DFT results

Formula & Symmetry & System & Method & Lattice parameter c [Å] & Crystal density [g cm⁻³] & Average nearest-neighbour interatomic distance [Å] & d$_{min}$(Nb–first shell) [Å] & Longest center-to-vertex distance in the Nb coordination polyhedron [Å] & (10$\bar{1}$0) out-of-plane strain [%] & measured \\
\hline
Nb5N6 & P63/mcm & -0.8% biaxial strain in the (10-10) plane & PBE & 10.32 & 7.486 & 2.143 & 2.130 & 2.199 & 0.549 & unstrained Nb5N6 (P63/mcm): a = 5.193, c = 10.38 Å (diffraction) \\